Calculated properties

At the PBEsol level, Cr$_{3}$Fe$_{3}$Ge$_{2}$ (No. 155) shows a volume per atom of 11.4 Å3/atom. According to r²SCAN, Zr$_{4}$IrRhCo$_{2}$ (No. 38) has a volume per atom of 17.3 Å3/atom. According to SevenNet-l3i5 (machine-learned potential), LaAuCu$_{2}$ (No. 160) has a volume per atom of 20.5 Å3/atom. At the PBEsol level, ordered In$_{0.8}$Ga$_{0.2}$P$_{0.8}$Sb$_{0.2}$ (No. 44) shows a volume per atom of 25.9 Å3/atom. At the PET-OMat-S (machine-learned potential) level, ordered Hf$_{0.5}$Ti$_{0.5}$O$_{2}$ (No. 113) (-0.5% biaxial strain in the (001) plane) shows a volume per atom of 11.6 Å3/atom. At the MACE-MPA-0 (machine-learned potential) level, ordered Hf$_{0.5}$Zr$_{0.5}$PtPd$_{2}$ (No. 123) (+0.8% biaxial strain in the (110) plane) shows a volume per atom of 16.5 Å3/atom. At the rev-vdW-DF2 level, tetragonal CHN (No. 107) (at 2 GPa) shows a volume per atom of 10.8 Å3/atom. At the r²SCAN level, MgTiRh$_{4}$Zn$_{2}$ (No. 123) (P4/mmm order with 33% unlike pairs) shows a volume per atom of 13.8 Å3/atom. According to PET-OMAD-S (machine-learned potential), ordered Sn$_{0.5}$Si$_{0.5}$O$_{2}$ (No. 9) has a volume per atom of 17.2 Å3/atom. At the HSE06+D3 level, C$_{16}$H$_{16}$N$_{2}$S$_{4}$ (No. 2) shows a volume per atom of 11.0 Å3/atom. According to PBEsol, SnPb$_{2}$Se$_{3}$ (No. 164) has a volume per atom of 27.7 Å3/atom. At the rev-vdW-DF2 level, SnIn$_{4}$Se$_{7}$ (No. 164) (remark: doubtful) shows a volume per atom of 25.8 Å3/atom. At the HSE06 level, K$_{2}$Mg$_{2}$SbBi (No. 99) shows a volume per atom of 32.9 Å3/atom. According to PBEsol, Ga$_{3}$AsTe$_{3}$ (No. 160) (at 1.5 GPa) has a volume per atom of 24.7 Å3/atom. At the WC level, Pd$_{3}$Sn (No. 225) shows a volume per atom of 15.9 Å3/atom. In the lab, Pd3Sn (Pm-3m) shows a volume of 15.71 Å³/atom (diffraction). At the PET-OMat-S (machine-learned potential) level, UNi2P2 (I4/mmm) (+0.75% uniaxial strain along [110]) shows a volume per atom of 13.9 Å3/atom. According to OFR2, VRh$_{3}$ (No. 221) has a volume per atom of 13.3 Å3/atom. In the lab, it shows a volume of 13.66 Å³/atom (diffraction). According to WC, K$_{6}$AsBi (No. 187) (+1% biaxial strain in the (10-10) plane) has a volume per atom of 40.8 Å3/atom. At the r²SCAN level, Mg2Cd2SeTe3 (Amm2) shows a volume per atom of 32.6 Å3/atom. According to LDA, ordered AlP$_{0.5}$As$_{0.25}$Sb$_{0.25}$ (No. 156) has a volume per atom of 22.5 Å3/atom. At the HSE06 level, ordered Mg$_{0.5}$Hg$_{0.25}$Cd$_{0.25}$Se (No. 156) shows a volume per atom of 27.8 Å3/atom. At the PBEsol level, ThSi2-type barium digermanide shows a volume per atom of 27.1 Å3/atom. When BaGe2 (I41/amd) is measured, the volume is 27.93 Å³/atom (diffraction). According to PBEsol, Sc$_{2}$IrNi$_{2}$Pt (No. 15) has a volume per atom of 14.9 Å3/atom. At the rVV10 level, carbon disulphide (No. 136) (at 2 GPa) shows a volume per atom of 22.0 Å3/atom. According to OFR2, AuPd3 (Cmmm) has a volume per atom of 15.2 Å3/atom. At the r²SCAN level, BaSrPbRuO$_{6}$ (No. 216) (remark: not the ground state) shows a volume per atom of 14.6 Å3/atom. According to MACE-MPA-0+D3(BJ) (machine-learned potential), Mg$_{5}$ZnS$_{4}$Te$_{2}$ (No. 156) has a volume per atom of 25.2 Å3/atom. At the PBEsol level, Pt$_{5}$NiSb (No. 123) shows a volume per atom of 16.2 Å3/atom. At the r²SCAN level, CdSiH$_{6}$ (No. 148) shows a volume per atom of 9.5 Å3/atom. According to r²SCAN, CoPtCuAl$_{6}$ (No. 99) has a volume per atom of 16.0 Å3/atom. At the r²SCAN level, CaNiPH (No. 186) shows a volume per atom of 14.9 Å3/atom. At the WC level, CdMg4S3Te2 (Imm2) shows a volume per atom of 27.0 Å3/atom.